DFT results

Formula  Space group  Case  Functional  Theoretical band gap [eV]  experiment
ZnCa₂N₂  I4/mmm  at 8 GPa  DFT-PBEsol  0.5  ZnCa2N2 (I4/mmm): optical gap 1.6 eV (roughly, an indirect gap, at 300 K, by diffuse reflectance, on a polycrystal)